Calculated properties

According to PBEsol, SrGa2 (strontium digallide) (I41/amd) has a computed energy band gap of 0.00 eV.

According to HSE06, TaW4Mo (P-3m1) has a softest optical mode frequency at q = 0 (negative if unstable) of 158.8 cm⁻¹.

At the HISS level, CuGaO2 (I-42d) (remark: doubtful: it includes the strain energy of another functional's geometry) shows a relative energy vs. the P63/mmc polymorph of 115.7 meV per atom.

At the PBEsol level, Rb2NaInF6 (I4/m) (+3.6% biaxial strain in the (110) plane) (remark: without LO-TO splitting) shows an ω_max(Γ) of 480 cm⁻¹.

According to HSE06, La2IrAg (P4/mmm) has a computed energy band gap of 0.00 eV.

At the AM05 level, Rb2SrMgBi2 (P-4m2) (on the lattice of Cs2SrMgBi2) shows a softest optical mode frequency at q = 0 (negative if unstable) of 42.53 cm⁻¹.

At the r2SCAN-L level, RhAg3Zn4 (P4/mmm) shows a computed energy band gap of 0.00 eV.

According to MACE-MPA-0 (machine-learned potential), VNi5 (P-62m) has a mean atomic volume of 11.1 Å³/atom.

At the HSE06 level, Y2TeSe (R3m) (+1.5% uniaxial strain along [11-20]) shows a mean atomic volume of 26.4 Å³/atom.

According to rev-vdW-DF2, FeVO4 (F222) (on the lattice of FeNbO4) has a magnetic moment per atom of 0.00 Bohr magnetons per atom.

At the PET-MAD-S 1.6 (machine-learned potential) level, HfFeIrIn (F-43m) (-2.4% biaxial strain in the (110) plane) (remark: without LO-TO splitting) shows an ω_max(Γ) of 241 cm⁻¹.

According to PET-OMat-S (machine-learned potential), ZrZnSn2 (P4/mmm) has a C44 of 27.89 GPa and a Poisson's ratio (Voigt–Reuss–Hill average) of 0.415.

At the PBEsol level, Ga2S2Te (I41md) (-1.5% uniaxial strain along [100]) shows an εs of 9.6.

According to PBEsol, Hf2VTiN4 (Pmm2) has an electronic DOS in a window of about ±0.2 eV centered on the Fermi energy of 0.464 states/eV per atom, a DOS spin polarization near EF of 13.12 %, a Voigt–Reuss–Hill shear modulus of 154.0 GPa, an E_VRH of 388.2 GPa, a highest spin moment of any atom of 0.460 μ_B and a Poisson's ratio (Voigt–Reuss–Hill average) of 0.260.

At the SevenNet-l3i5 (machine-learned potential) level, Ti2Zn2NiCuAl2 (P-4m2) shows a mean atomic volume of 14.1 Å³/atom.

According to rVV10, Ti4S2Se5Te (P3m1) has a mean atomic volume of 22.4 Å³/atom.

According to SevenNet-l3i5 (machine-learned potential), SnSe2O6 (P21/c) (-2.4% biaxial strain in the (100) plane) has a strain energy per atom of 2.482 meV per atom and a ⟨σ∥⟩ (tension positive) of -1.042 GPa.

According to r2SCAN, NaCaLaBr6 (P3) (-1.5% biaxial strain in the (11-20) plane) (remark: without LO-TO splitting) has an ω_max(Γ) of 153 cm⁻¹.

According to r2SCAN, YTl2BiSeS3 (Pm) has a harmonic average of the effective mass of holes over crystal directions of 0.404 m₀, an ω_max(Γ) of the simulation cell of 248.1 cm⁻¹ and an energy of mixing ΔE_mix (reference states: YTl2BiS4 and YTl2BiSe4, both in space group P2/m) of 6.899 meV per atom.

According to PBEsol, SiSn (P63mc) has a mean atomic volume of 26.9 Å³/atom.

According to PBEsol, Fe5Pt (Cmmm) has a speed of sound (longitudinal, polycrystalline) of 5.492 km/s, a S-wave velocity of the polycrystalline material of 2.889 km/s and an elastic Debye temperature θD of 419.4 K.

According to r2SCAN, Au2CdGeSeSTe2 (Cm) has a softest optical mode frequency at q = 0 (negative if unstable) of -35.13 cm⁻¹.

According to PET-MAD-S 1.6 (machine-learned potential), NbV3W2 (P3m1) has a Voigt–Reuss–Hill shear modulus of 51.28 GPa, an E_VRH of 140.0 GPa, an ω_max(Γ) of the simulation cell of 258.5 cm⁻¹, an energy of mixing ΔE_mix (reference states: V2W and Nb2W, both in space group P-3m1) of 27.39 meV per atom, a Poisson's ratio (Voigt–Reuss–Hill average) of 0.365 and a speed of sound (longitudinal, polycrystalline) of 4.654 km/s.

According to PBEsol, Mg2Cd2Hg2TeS5 (C2) (-3% uniaxial strain along [010]) has a softest optical mode frequency at q = 0 (negative if unstable) of 20.81 cm⁻¹.

Measurements on GaAs (F-43m) find a volume of 22.59 Å³/atom (diffraction). At the HSE06 level, SC16 gallium arsenide shows a mean atomic volume of 21.1 Å³/atom.

At the HSE06 level, Nb2WMoC4 (Cm) shows a mean atomic volume of 10.8 Å³/atom.

At the vdW-DF3-opt2 level, CuGeP2 (I-42d) shows an electronic DOS in a window of about ±0.2 eV centered on the Fermi energy of 0.494 states/eV per atom.

At the r2SCAN level, Zn3Se2Te (Imm2) (remark: without LO-TO splitting) shows an ω_max(Γ) of 216 cm⁻¹.

At the SOGGA level, Mg3Hf2TiZr3Pd3 (Cmm2) shows an electronic DOS in a window of about ±0.4 eV centered on the Fermi energy of 0.614 states/eV per atom.

According to vdW-DF3-opt2, MgSn2Bi2 (Cmc21) has a formation energy from the elements of -0.02 eV per atom.

At the PET-OMAD-S (machine-learned potential) level, HgInBiSe (R3m) shows a softest optical mode frequency at q = 0 (negative if unstable) of 17.63 cm⁻¹.

According to PBEsol, YAu2Si2 (I4/mmm) (on the lattice of YCu2Si2) has a softest optical mode frequency at q = 0 (negative if unstable) of 82.41 cm⁻¹.